formula & symmetry & system & functional & result & measured \\
\hline
CsLaO$_{4}$Ti & P4/nmm & - & GGA-PBE & density 5.28 g/cm³; energy above competing phases 77 meV/atom; cohesive energy 6.15 eV/atom & - \\
Na4UO5 & I4/m & - & GGA-PBE & density 4.96 g/cm³; energy above competing phases -55 meV/atom; cohesive energy 4.95 eV/atom & - \\
AuGeLu & F-43m & compare: structure & GGA-PBEsol & band gap in PBEsol 0.00 eV & - \\
Cr$_{2}$Si$_{6}$V & I4/mmm & - & r²SCAN & density 5.01 g/cm³; cohesive energy 4.71 eV/atom; states at Fermi level 0.287 per eV per atom & - \\
MnO$_{6}$PbTe & P312 & - & r2SCAN+U & density 6.57 g/cm³; energy above competing phases -54 meV/atom & MnO6PbTe (kuranakhite, orthorhombic): density 6.72 g/cm³ \\
BMnO$_{4}$Pb & Pnma & - & r2SCAN+U & shear modulus 31 GPa; Young's modulus 81 GPa & - \\
CoFeLaO$_{6}$Sr & F-43m & - & r2SCAN+U & density 6.40 g/cm³; energy above competing phases 7 meV/atom & - \\
Cs3W2Cl9 & R3m & - & r2SCAN+U+rVV10 & density 4.46 g/cm³ & - \\
BiSeI (bismuth selenoiodide) & Pnma & - & r2SCAN+D3 & formation energy -0.5 eV/atom & formation enthalpy -102.4 kJ/mol (powder, 298 K, EMF with an ionic-liquid electrolyte) \\
AuGdLa & I4mm & - & r²SCAN & bulk modulus 55 GPa & - \\
HfNF & R-3m & - & r2SCAN+rVV10 & net magnetic moment 0.0 μB/atom & - \\
orthorhombic barium metasilicate & - & - & r²SCAN & density 4.41 g/cm³; energy above competing phases 15 meV/atom; cohesive energy 6.27 eV/atom & density 4.4 g/cm³ \\